[DFT (PBEsol)] orthorhombic HfO6Pb2Zr in No. 25: lattice constant a = 4.107 Å, lattice constant b = 8.219 Å, lattice constant c = 4.210 Å, density = 9.114 g/cm³, mean distance to the nearest neighbour = 2.131 Å, shortest distance from Pb to another atom = 2.559 Å
[PET-OMat-S+D3(BJ) (machine-learned potential)] rhombohedral Ag3PSe3 in No. 161 (remark: doubtful: it relaxed to a cell whose proportions differ from the given one's by over 8%): volume = 22 Å³/atom
[RPBE] rhombohedral CdMgS2 in No. 160, +2% equibiaxial strain in (0001): lowest optical phonon at the zone centre (negative if imaginary) = 60.95 cm⁻¹
[DFT (PBE)] ZrPtGe in F-43m: electron effective mass = 1.13 m_e
[MACE-MPA-0 (machine-learned potential)] monoclinic Nb2O5 in No. 10 (remark: doubtful): formation energy = -2.7 eV/atom [lab value: formation enthalpy = -454 kcal/mol, or -2.812 eV/atom (high-temperature form, 298 K)]
[DFT (r2SCAN)] cubic AgCu2Zn in No. 225 (remark: without LO-TO splitting): highest zone-center phonon = 200 cm-1
[DFT (PBE)] tetragonal Co2PdPt in No. 99, -3.6% equibiaxial strain in (110): calculated band gap = 0.0 eV
[DFT (PBEsol)] MoS2Se2W, nanosheet, in-plane strain: +0.8%, biaxial: mean distance to the nearest neighbour = 2.437 Å, height between the outermost atoms = 3.349 Å, shortest distance from S to its first shell of neighbours = 2.390 Å, longest distance from S to its first shell of neighbours = 2.406 Å
[DFT (PBEsol)] orthorhombic As2O3 in No. 43: volume = 18 Å³/atom [lab value: As2O3 (P21/c): volume = 16.56 Å³/atom (diffraction)]
[MS2] AsBrV, nanosheet, cell parameters taken from TaAsBr: density of states within about 0.2 eV of the Fermi level = 0.321 states/eV per atom, spin polarisation near the Fermi level = 98.61 %, largest spin moment on one atom = 1.032 μB
[r²SCAN+SOC] monoclinic GeSi7TaW3 in No. 8: calculated band gap = 0.0 eV
[hybrid DFT (HSE06)] GeSb4SnTe8, nanosheet, in-plane strain: +1%, biaxial: calculated smallest direct gap = 0.974 eV